{"formula": "As2 Cd1 Pb1", "sg": "I-42d, tetragonal", "xc": "r2SCAN meta-GGA", "volume per atom [A^3/atom]": 30}
{"formula": "Mo2 Ta3 W3", "sg": "Immm, orthorhombic", "case": "-2.4% uniaxial deformation along [001]", "xc": "EAM (force field)", "volume per atom [A^3/atom]": 16}
{"formula": "tetragonal double perovskite strontium zinc tungstate", "xc": "GAM", "volume per atom [A^3/atom]": 13, "measured": "Sr2ZnWO6 (Fm-3m): volume 12.59 Å³/atom (diffraction)"}
{"formula": "β-zirconium monosilicide", "case": "+2.25% uniaxial deformation along [100]", "xc": "HSE06 hybrid DFT", "volume per atom [A^3/atom]": 18, "measured": "unstrained ZrSi (Cmcm): volume 17.49 Å³/atom (diffraction)"}
{"formula": "Al1 O3 Ti1", "sg": "R-3, rhombohedral", "case": "under biaxial strain of +1.5% in the (0001) plane", "xc": "GGA-PBEsol", "volume per atom [A^3/atom]": 10}
{"formula": "C10H14MgN4O8", "sg": "P-1, triclinic", "case": "under 2 GPa", "xc": "r2SCAN+D3(BJ)", "volume per atom [A^3/atom]": 8, "measured": "C10H14MgN4O8 (P-1) at ambient pressure: volume 9.69 Å³/atom (293 K, diffraction)"}
{"formula": "Ca1 H6 Mg1 Sr1", "sg": "P3m1, trigonal", "xc": "LAK", "volume per atom [A^3/atom]": 11}
{"formula": "Ni2AgCu5", "sg": "C2/m", "case": "+1% uniaxial strain along [001]", "xc": "PET-OMat-S (machine-learned potential)", "volume per atom [A^3/atom]": 12}
{"formula": "Os1 Ta1 Ti2", "sg": "P4/mmm, tetragonal", "xc": "GGA-PBEsol", "volume per atom [A^3/atom]": 16}
{"formula": "In1 Te2", "sg": "C2/m, monoclinic", "xc": "PET-OMAD-S (machine-learned potential)", "volume per atom [A^3/atom]": 30}
{"formula": "C2 Cl6 Zn1", "sg": "P21/c, monoclinic", "case": "under 2 GPa", "xc": "HSE06+D3", "volume per atom [A^3/atom]": 22}
{"formula": "Al1 Ga4 In1 P6", "sg": "Pmm2, orthorhombic", "xc": "GFN1-xTB (tight binding)", "volume per atom [A^3/atom]": 23}
{"formula": "Gd2 Mo1 O6", "sg": "I-42m, tetragonal", "case": "under 8 GPa", "xc": "GGA-PBEsol", "volume per atom [A^3/atom]": 14}
{"formula": "Au3 In1", "sg": "Pmmn, orthorhombic", "xc": "GGA-PBEsol", "volume per atom [A^3/atom]": 18, "measured": "volume 17.98 Å³/atom (diffraction)"}
{"formula": "Au2MgSiSeTe3", "sg": "P1", "xc": "PET-MAD-S 1.6 (machine-learned potential)", "volume per atom [A^3/atom]": 30}
{"formula": "Ba1 Gd2 Se3", "sg": "C2/m, monoclinic", "xc": "PET-OMat-S (machine-learned potential)", "volume per atom [A^3/atom]": 28}
{"formula": "SnTe", "sg": "Pnma", "case": "+2.4% biaxial strain in the (100) plane", "xc": "r2SCAN+rVV10", "volume per atom [A^3/atom]": 34, "measured": "unstrained SnTe (Fm-3m): volume 31.55 Å³/atom (diffraction)"}
{"formula": "Ga1 Ni1 W1", "sg": "Cmmm, orthorhombic", "xc": "r2SCAN meta-GGA", "volume per atom [A^3/atom]": 14}
{"formula": "Cd1 Hg2 Te3", "sg": "P-3m1, trigonal", "xc": "GGA-PBEsol", "volume per atom [A^3/atom]": 27}
{"formula": "Cd1 Rh7", "sg": "Fm-3m, cubic", "xc": "GGA-PBEsol", "volume per atom [A^3/atom]": 14}
{"formula": "BePbHgSe3", "sg": "Cm", "xc": "r2SCAN meta-GGA", "volume per atom [A^3/atom]": 27}
{"formula": "Ir1 Pd3 Y2", "sg": "R-3m, rhombohedral", "case": "under 12 GPa", "xc": "PET-MAD-S 1.6 (machine-learned potential)", "volume per atom [A^3/atom]": 17}
{"formula": "Mn1 Ti1 W1", "sg": "I4mm, tetragonal", "case": "under biaxial strain of +2% in the (110) plane", "xc": "r2SCAN meta-GGA", "volume per atom [A^3/atom]": 14}
{"formula": "Ac2 Fe1 Na1 S6", "sg": "Fm-3m, cubic", "xc": "GGA-PBEsol", "volume per atom [A^3/atom]": 21}